Simulation summary

Crystal  Space group  Case  Method  Remark  Result  observed
Mn$_{4}$AlSnC$_{2}$ (manganese aluminum tin carbide)  P$\bar{6}$m2  (11$\bar{2}$0)-oriented surface, 5.9 Å film  PBEsol  not the ground state  density of states within about 0.2 eV of the Fermi level 0.723 states/eV per atom; spin polarisation near the Fermi level -21.65 %; largest spin moment on one atom 2.312 μB  -
wolframite-type nickel molybdate  -  -  LDA  not the ground state; doubtful: the gap is so narrow that the bands may be crossed or inverted  calculated band gap 0.05 eV  band gap = 1.7 eV (polycrystal, 295 K, optical reflectance edge)